Calculated properties

With RPA@PBEsol, we obtain for MnRh (Pm-3m) (remark: doubtful: it includes the strain energy of another functional's geometry) a formation energy per atom of -0.33 eV per atom.

Calculations on NbRu2Al (Pm-3m) with PET-OMat-S (machine-learned potential) yield a GH of 103.8 GPa, a polycrystalline Young's modulus (Hill) of 267.9 GPa, a highest phonon frequency at q = 0 for the cell used in the calculation of 354.3 cm^-1, a total energy with respect to the Fm-3m-ordered phase of 55.66 meV/atom, a Voigt-Reuss-Hill Poisson ratio ν_VRH of 0.290 and a polycrystalline longitudinal sound velocity of 6.256 km s⁻¹.

With optB88-vdW, we obtain for ZnGaAlS4 (No. 82) (at 2 GPa) a hole effective mass (harmonic mean over directions) of 0.758 m₀.

With PBEsol, we obtain for HfMnPt2 (No. 123) a minimum optical phonon frequency ω_min at the Γ point (imaginary modes negative) of 95.00 cm^-1.

With BEEF-vdW, we obtain for NpPd2Ge2 (No. 139) a formation energy per atom of -0.52 eV per atom.

Calculations on NbV2S5Se (No. 156) with r²SCAN+rVV10 yield a net magnetic moment μ of 0.24 μB/atom.

Calculations on CaPdO3 (No. 194) with PBEsol+DMFT yield a highest long-lived on-site d-electron moment in the paramagnetic (PM) phase of 0.040 Bohr magnetons and a highest instantaneous on-site magnetic moment of the d electrons of 1.105 Bohr magnetons.

With optB88-vdW, we obtain for TiTlBr6 (No. 148) a formation energy per atom of -1.34 eV per atom.

Calculations on C9H7P3 (P-1) (+2% biaxial strain in the (001) plane, other dimensions held) with HSE06+D3 yield a calculated band gap of 1.96 eV.

With GLLB-SC, we obtain for BaMoS4 (No. 88) a calculated direct band gap of 2.040 eV.

With rev-vdW-DF2, we obtain for BNH5Br (No. 36) a calculated direct band gap of 5.223 eV.

Calculations on BaSrZr2O6 (No. 38) (-2% biaxial strain in the (100) plane) with rigid-ion Morse (force field) (remark: doubtful) yield an elastic strain energy of 17.18 meV/atom and a mean biaxial stress (tension positive) of -9.971 GPa.

With M06-HF, we obtain for MgLa2ZrO6 (No. 148) (+0.5% biaxial strain in the (0001) plane) a calculated band gap of 13.21 eV.

Experimentally, Fe0.5Ni0.5 (alloy, Fm-3m) has a saturation moment per atom of 1.65 μB (magnetisation). With PBEsol+SOC, we obtain for L10 FeNi (No. 123) a net magnetic moment μ of 1.57 μB/atom.

With MACE-MPA-0 (machine-learned potential), we obtain for Mg2CdZn4O7 (No. 160) a mean atomic volume of 12.9 Å^3/atom.

Calculations on Y4Pt3Ga (Pmm2) (-2% biaxial strain in the (001) plane) with PET-OMAD-S (machine-learned potential) yield an elastic strain energy of 6.473 meV/atom and a mean biaxial stress (tension positive) of -2.421 GPa.

With r2SCAN, we obtain for Li8Cu (No. 139) (+1% biaxial strain in the (100) plane) (remark: doubtful) a mean atomic volume of 17.9 Å^3/atom.

With r²SCAN+D3(BJ), we obtain for AlGaTe2 (No. 8) (-1.5% biaxial strain in the (001) plane) a hole effective mass (harmonic mean over directions) of 0.327 m₀, an elastic strain energy of 4.037 meV/atom and a mean biaxial stress (tension positive) of -1.432 GPa.

Calculations on HfFeAl5 (No. 123) with r2SCAN yield a formation energy per atom of -0.34 eV per atom.

Calculations on Ta5Ga6 (No. 65) (at 10 GPa) with r2SCAN yield a lattice parameter a of 4.350 Å, a b lattice parameter of 27.52 Å, a cell length c of 2.816 Å, a mass per unit volume of 13.04 g/cm³, an average nearest-neighbor distance of 2.581 Å and a d_min(Ga–first shell) of 2.373 Å.

With HSE06, we obtain for HgPbZn8Se6Te4 (No. 5) a calculated band gap of 1.22 eV.

Calculations on C8H4Cr2Te8P2 (No. 64) with r²SCAN+rVV10 yield a mean atomic volume of 20.8 Å^3/atom.

With r2SCAN, we obtain for InAl3NAs3 (No. 25) a GH of 45.31 GPa, a polycrystalline Young's modulus (Hill) of 115.8 GPa, a Voigt-Reuss-Hill Poisson ratio ν_VRH of 0.277, a Vickers hardness HV from an empirical formula of 6.842 GPa and a polycrystalline longitudinal sound velocity of 5.704 km s⁻¹.

With MACE-MPA-0 (machine-learned potential), we obtain for CdGaSiN3 (No. 9) (remark: without LO-TO splitting) a maximum zone-center phonon frequency (no LO-TO splitting) of 799 cm^-1.

Calculations on SnZrSe2Te2 (No. 12) with r²SCAN+D3(BJ) (remark: doubtful: it relaxed to a cell whose proportions differ from the given one's by over 8%) yield a formation energy per atom of -0.76 eV per atom.

With r2SCAN, we obtain for RbInBiH (P3m1) a calculated band gap of 0.24 eV.

Calculations on Mo2V2C3 (No. 160) with PET-OMAD-S (machine-learned potential) yield an elastic stiffness constant C44 of 91.66 GPa, a Voigt-Reuss-Hill Poisson ratio ν_VRH of 0.314, a polycrystalline longitudinal sound velocity of 7.519 km s⁻¹, a transverse sound velocity vt of the polycrystalline aggregate of 3.918 km s⁻¹ and a ΘD (elastic) of 600.5 K.

Calculations on Mg4Ge3Se5Te2 (No. 160) with SCAN0 yield a calculated direct band gap of 2.145 eV.

Calculations on Pt3Zn4 (No. 166) with SevenNet-l3i5 (machine-learned potential) yield a formation energy per atom of -0.49 eV per atom.

With r2SCAN, we obtain for K2TeI2Br2 (No. 59) an average electron effective mass of 0.58 m₀.

Calculations on BaScAgSe3 (No. 11) (+1.6% biaxial strain in the (001) plane, other dimensions held) with PET-OMat-S (machine-learned potential) yield an elastic strain energy of 3.840 meV/atom and a mean biaxial stress (tension positive) of 1.402 GPa.

With HSEsol, we obtain for MoMn2Al5 (No. 139) (-1.5% uniaxial strain along [100]) a DOS near EF (about ±0.2 eV) of 0.310 states/eV per atom, a spin polarization near EF of -4.40 % and a largest on-site spin moment of 3.538 Bohr magnetons.